DFT results

AuKRbP [Amm2, no. 38] was studied in DFT-HSE06, where its calculated maximum bandgap in the neighbourhood of the Fermi energy equals 1.424 eV and its calculated E_gap (HOMO-LUMO) equals 1.424 eV. Within r2SCAN+D3(BJ)-ATM+SOC, Ca2TeF2 [I4/mmm, no. 139] is found to have a calculated maximum bandgap in the neighbourhood of the Fermi energy of 2.026 eV and a calculated E_gap (HOMO-LUMO) of 2.026 eV. A Mo dopant on a P site in silver thiophosphate [Pmn21, no. 31] (1 of 4 replaced) was studied in AM05, where its calculated maximum bandgap in the neighbourhood of the Fermi energy equals 0.741 eV and its calculated E_gap (HOMO-LUMO) equals 0.000 eV. Measurements on undoped Ag3PS4 (Pmn21) find an optical gap of 2.43 eV (at room temperature, by diffuse reflectance). HgRb6S4 [P63mc, no. 186] was studied in DFT-HSE06, where its calculated maximum bandgap in the neighbourhood of the Fermi energy equals 2.501 eV and its calculated E_gap (HOMO-LUMO) equals 2.501 eV.